At the rigid-ion Morse (force field) level, Mg4Zn3O7 (space group R-3m) (R-3m order with 29% unlike pairs) shows a cell volume per atom of 9.3 Å³ per atom.

According to PET-MAD-S 1.6 (machine-learned potential), orthorhombic Ba2IrCuGa4 intermetallic (space group Amm2) has a cell volume per atom of 23.0 Å³ per atom.

According to OFR2, tetragonal Pd6NiBi intermetallic (space group P4/mmm) has a cell volume per atom of 15.3 Å³ per atom.

At the LDA level, orthorhombic Fe5Pt4Ni intermetallic (space group Pmmm) shows a cell volume per atom of 12.5 Å³ per atom.

At the optPBE-vdW level, Ba3FeSn2O9 (space group P-3m1) (-0.8% uniaxial strain along [11-20]) shows a cell volume per atom of 14.0 Å³ per atom.

According to PET-MAD-S 1.6 (machine-learned potential), trigonal caesium hexafluoroplatinate(IV) (Cs2PtF6) (space group P-3m1) has a cell volume per atom of 18.7 Å³ per atom.

According to r²SCAN+D3(BJ), monoclinic vanadium tin selenide (V2Sn3Se10) (space group C2/m) has a cell volume per atom of 24.3 Å³ per atom.

At the r²SCAN level, hexagonal Nb4Ga3 intermetallic (space group P6/mmm) ([1-100] axis strained uniaxially by +1%) shows a cell volume per atom of 16.5 Å³ per atom.

At the GGA-PBEsol level, CdAl2O4 (space group P21/m) (+2% biaxial strain in the (001) plane) shows a cell volume per atom of 10.7 Å³ per atom.

According to GGA-PBEsol, orthorhombic Sr2BiPO6 (space group Cmc21) has a cell volume per atom of 15.7 Å³ per atom.

According to MACE-MPA-0 (machine-learned potential), monoclinic Ag2ZnSiSSe3 (space group Cm) has a cell volume per atom of 24.2 Å³ per atom.

At the N12 level, orthorhombic Hg3SnSe3Te (space group Amm2) shows a cell volume per atom of 25.2 Å³ per atom.

At the r²SCAN level, orthorhombic vanadium platinum boride (V3PtB4) (space group Pmmm) (+3% (001) biaxial strain) shows a cell volume per atom of 9.8 Å³ per atom.

According to SevenNet-0 (machine-learned potential), LaYCN2O2 (space group P3m1) has a cell volume per atom of 15.5 Å³ per atom.

According to GGA-PBEsol, In2Se (space group C2/m) (+1.2% biaxial strain in the (100) plane) has a cell volume per atom of 26.5 Å³ per atom.

At the vdW-DF3-opt1 level, cubic ScPtCuZn intermetallic (space group F-43m) shows a cell volume per atom of 15.0 Å³ per atom.

At the rev-vdW-DF2 level, triclinic PdO2F5 (space group P1) ([001] axis strained uniaxially by +2.4%) shows a cell volume per atom of 12.7 Å³ per atom.

At the GGA-PBEsol level, rhombohedral sodium bismuth disulfide (NaBiS2) (space group R3m) (R3m-type order, 40% pairs of dissimilar atoms) shows a cell volume per atom of 23.9 Å³ per atom.

At the r²SCAN level, hexagonal CdAg3 intermetallic (space group P63/mmc) (-0.75% (0001) biaxial strain) shows a cell volume per atom of 17.9 Å³ per atom.

At the r²SCAN level, rhombohedral NbZn4 intermetallic (space group R-3m) shows a cell volume per atom of 15.2 Å³ per atom.

According to GGA-PBEsol, rhombohedral Ga3Al5P7As (space group R3m) (+1.5% (0001) biaxial strain) has a cell volume per atom of 21.1 Å³ per atom.

At the LDA level, hexagonal GaB3N2As2 (space group P-6m2) shows a cell volume per atom of 16.2 Å³ per atom.

At the r²SCAN level, hexagonal BaRh3Zn2 intermetallic (space group P6/mmm) (-2.4% (0001) biaxial strain) shows a cell volume per atom of 17.5 Å³ per atom.

At the r²SCAN+rVV10 level, monoclinic C4H16Cl4FeN2 (space group P21/c) (at 1.5 GPa) shows a cell volume per atom of 10.0 Å³ per atom. Experiment gives C4H16Cl4FeN2 (P21/c) at ambient pressure a volume of 11.92 Å³/atom (173 K, diffraction).

At the MACE-MPA-0 (machine-learned potential) level, tetragonal WCu7 intermetallic (space group I4/mmm) shows a cell volume per atom of 12.5 Å³ per atom.

At the LDA level, cubic manganese mercury selenide (MnHg3Se4) (space group P-43m) shows a cell volume per atom of 26.6 Å³ per atom.

At the PET-MAD-S 1.6+D3(BJ) (machine-learned potential) level, rhombohedral GeBi6Te10 (space group R-3m) (-3.6% (0001) biaxial strain) shows a cell volume per atom of 32.7 Å³ per atom.

According to r²SCAN, trigonal YZrSbO6 (space group P-31c) has a cell volume per atom of 13.3 Å³ per atom.

According to GGA-PBEsol, cubic MoRu12 intermetallic (space group Im-3) (+1.5% (001) biaxial strain) has a cell volume per atom of 14.2 Å³ per atom.

At the SevenNet-l3i5 (machine-learned potential) level, monoclinic Zr2NiGeSi (space group C2/m) (-2.4% (001) biaxial strain) shows a cell volume per atom of 16.2 Å³ per atom.

At the GGA-PBEsol level, tetragonal hafnium manganese arsenide (HfMn2As2) (space group I4/mmm) (-0.5% (110) biaxial strain) shows a cell volume per atom of 14.5 Å³ per atom.

According to GGA-PBEsol, K2NiF4-type La2NiO4 (-1% (001) biaxial strain) (remark: doubtful) has a cell volume per atom of 12.8 Å³ per atom. Measurements on unstrained La2NiO4 (I4/mmm) find a volume of 13.52 Å³/atom (diffraction).